Simulation summary

1. rhombohedral Cs4SSe in R-3m, Cl(S), 1 out of 4: HSE06 calculated largest eigenvalue gap in the neighborhood of the Fermi level 2.136 eV, largest atomic spin magnetic moment 0.004 Bohr magnetons
2. tetragonal Nb3Si2 in P4/mbm, Au(Si), 1 out of 12: HSEsol DOS within ~0.4 eV of EF 0.381 states/eV per atom
3. monoclinic barium titanium oxide (BaTiO3) in Pm, Si(O) (next to 1 Ti), 1 out of 18: HSE06 (remark: doubtful: the cell isn't fully relaxed) ΔE_sub 9.5 eV
4. Ga6N2PAs3 in P1, S substituting for N (site 2 of 2), 1 in 4: LDA (remark: doubtful: it includes the strain energy of another functional's geometry) ΔE_sub -0.7 eV
5. tetragonal Pu2Ni2In (100) surface in P4/mbm, 14.2-Å-thick slab: MACE-MPA-0 (machine-learned potential) (remark: not the ground state) E_surf 1.2 J m⁻²
6. orthorhombic Sc5TiIn6 (001) surface in Immm, 6.6-Å-thick slab: SOGGA DOS within ~0.2 eV of EF 1.131 states/eV per atom, spin polarization ratio near the Fermi energy 13.09 %, largest atomic spin magnetic moment 0.932 Bohr magnetons
7. HgTeCl in P-1, sheet, 2 layers: LDA electron affinity χ 4.7 eV
8. orthorhombic InAl2AsSb2 (010) surface in Imm2, 19.4-Å-thick slab: TASK ionization energy 5.1 eV
9. hexagonal SrPd3Au2 in P6/mmm, neutral Sr(i), 36-atom cell, chemical potentials of the pure elements: r2SCAN+SOC (remark: doubtful: it includes the strain energy of another functional's geometry) defect formation energy 0.0 eV
10. Ruddlesden–Popper Li2SrTa2O7 in I4/mmm, F(O) (5-fold site), 1 out of 14: DD-RSH-CAM calculated largest eigenvalue gap in the neighborhood of the Fermi level 3.944 eV, calculated HOMO-LUMO gap 0.000 eV [expt.: undoped Li2SrTa2O7 (I4/mmm): band gap 3.9 eV (powder, diffuse reflectance)]
11. CdMg3Zn2O6 in Cm: LDA me* 0.24 m_0
12. tetragonal MgNiP (100) surface in P4/nmm, 5.6-Å-thick slab: HSE06 calculated band gap 0.0 eV